Calculated properties

formula  space group  case  functional  V/N [Å³ per atom]  experiment
trigonal ordered Ge₀.₂₅Si₀.₇₅  P3m1  (0001) in-plane biaxial strain of -2.4%  WC  20  -
orthorhombic CrMo₃  Immm  -  HISS  14  -
monoclinic O₇Sb₂Zn₂  C2/m  -  r2SCAN+D3(BJ)-ATM  14  -
Mg2Sc2Cu  I4/mmm  -0.5% uniaxial strain along [100]  HSE03  21  -
Hg3SeTe2  P3m1  -  PET-OMat-S (machine-learned potential)  35  -
TlF  P4/nmm  at 1 GPa  r2SCAN+rVV10  20  TlF (P4/nmm) at ambient pressure: volume = 21.91 Å³/atom (diffraction)
orthorhombic GeTi  Cmcm  -  MACE-MPA-0 (machine-learned potential)  16  -
cubic AlMgRhTi  F4̄3m  -  DFT-LDA  15  -
tetragonal AgAuInPd  I4̄m2  -  TM  17  -
orthorhombic niobium  Fddd  pressure: 3 GPa  GFN1-xTB (tight binding)  19  Nb (Im-3m) at ambient pressure: volume = 17.98 Å³/atom (diffraction)
monoclinic As₂O₈SrZr  C2/m  -  MACE-MPA-0 (machine-learned potential)  16  -
monoclinic AsGaIn₃P₃  Cm  -  MACE-MPA-0 (machine-learned potential)  26  -